Simulation summary

Task: estimate the PET-OMat-S (machine-learned potential) result for Sr2NiF6 (P-3m1).
Answer: volume 13.2 Å³ per atom

Q: What does HSE06 give for MnFe2Ni (No. 123) (+1.6% biaxial strain parallel to (001))?
A: The density of states within about 0.2 eV of the Fermi level is 0.284 states/eV per atom, the spin polarisation near the Fermi level is -25.95 % and the largest spin moment on one atom is 3.406 μB.

Q: What does LAK give for KSrBi (No. 129)?
A: The onset of strong absorption (10 per μm) is 1.815 eV, the reflectance at 589 nm is 33.22 %, the refractive index at 589 nm is 3.526, the extinction coefficient at 589 nm is 0.797, the refractive index at 193 nm is 0.823 and the extinction coefficient at 193 nm is 1.306.

Q: What does LAK give for Ge4Si3C (No. 160)?
A: The density of states within about 0.2 eV of the Fermi level is 0.048 states/eV per atom.

Task: estimate the SCAN result for RuAgF6 (No. 148) (+2.4% uniaxial strain parallel to [0001]) (remark: doubtful: the run may have ended in a false, metastable or unconverged electronic or spin state).
Answer: largest spin moment on one atom 0.369 μB

Task: estimate the PBEsol result for Sc5SbBi4 (No. 87).
Answer: density of states within about 0.2 eV of the Fermi level 0.204 states/eV per atom

Q: What does r2SCAN give for YTi2BiO6 (No. 107)?
A: The density is 5.189 g/cm³, the mean distance to the nearest neighbour is 1.987 Å, the lattice constant a is 3.941 Å, the lattice constant c is 20.18 Å and the mean distance from the Y site to its 5 nearest neighbours is 2.179 Å.

Task: estimate the HSE06 result for SrCoAl2 (No. 63).
Answer: energy of formation -0.13 eV per atom

Task: estimate the MACE-MPA-0+D3(BJ) (machine-learned potential) result for yttrium pentaphosphide (YP5) (No. 11) (+3% uniaxial strain parallel to [100]).
Answer: energy relative to the unstrained cell 2.346 meV/atom and uniaxial stress, positive in tension 1.362 GPa

Task: estimate the rev-vdW-DF2 result for ZnGa2GeO6 (No. 164).
Answer: elastic constant C44 24.44 GPa and Poisson's ratio (Hill average) 0.282

Task: estimate the mTASK result for C6H12N2S4 (P-1) (at 1 GPa).
Answer: theoretical band gap 0.92 eV

Task: estimate the r2SCAN result for Pt5Ni2 (No. 139) (+1% uniaxial strain parallel to [110]).
Answer: net moment 0.45 μB per atom

Q: What does MACE-MPA-0+D3(BJ) (machine-learned potential) give for MoO2 (R3m)?
A: The shear modulus (Hill average) is 28.51 GPa, the Young's modulus (Hill average) is 69.98 GPa, the elastic constant C11 is 206.6 GPa, the elastic constant C12 is 84.11 GPa, the elastic constant C13 is -11.57 GPa and the elastic constant C33 is 32.00 GPa.

Q: What does r2SCANh give for In5Ga3S8 (No. 6)?
A: The theoretical smallest direct gap is 2.391 eV.

Task: estimate the HSE06 result for GaAsO4 (C2221).
Answer: volume 15.8 Å³ per atom
Experimentally, GaAsO4 (P3121) has a volume of 13.63 Å³/atom (293 K, diffraction).

Task: estimate the PET-MAD-S 1.6 (machine-learned potential) result for gamma-CuTi-type TiAg.
Answer: volume 17.2 Å³ per atom
When TiAg (P4/mmm) is measured, the volume is 17.17 Å³/atom (diffraction).

Q: What does MACE-MPA-0 (machine-learned potential) give for RbVBr3 (No. 194) (+1.5% uniaxial strain parallel to [1-100])?
A: The volume is 33.1 Å³ per atom.
In experiments on unstrained RbVBr3 (P63/mmc), the volume is 29.85 Å³/atom (diffraction).

Q: What does PBEsol+DMFT give for a 2D form of NbSe2Cl2 (+2% in-plane uniaxial strain perpendicular to the shortest lattice vector)?
A: The largest lasting moment of a d shell in the paramagnet is 0.022 μB and the largest instantaneous moment of a d shell is 1.579 μB.

Q: What does MS-PBEl give for Y5S6 (No. 12)?
A: The theoretical band gap is 0.00 eV.

Q: What does AM05 give for KNaPH (No. 156)?
A: The volume is 23.0 Å³ per atom.

Task: estimate the r2SCAN result for ZnHgV2O7 (C2) (C2 order with 33% unlike pairs).
Answer: density 5.305 g/cm³, mean distance to the nearest neighbour 1.783 Å, lattice constant a 10.20 Å, lattice constant b 9.011 Å, lattice constant c 7.121 Å and β of the conventional cell 113.4 °

Task: estimate the PBEsol result for MoMn2AlB4 (No. 47).
Answer: lowest optical phonon at the zone centre (negative if imaginary) 160.9 cm⁻¹

Q: What does PET-OMat-S (machine-learned potential) give for BaCa3S4 (Cmmm) (P-1 order)?
A: The energy relative to the Cmmm order is 0.031 meV/atom.

Task: estimate the LDA result for Ir3B2 (No. 74).
Answer: density of states within about 0.2 eV of the Fermi level 0.356 states/eV per atom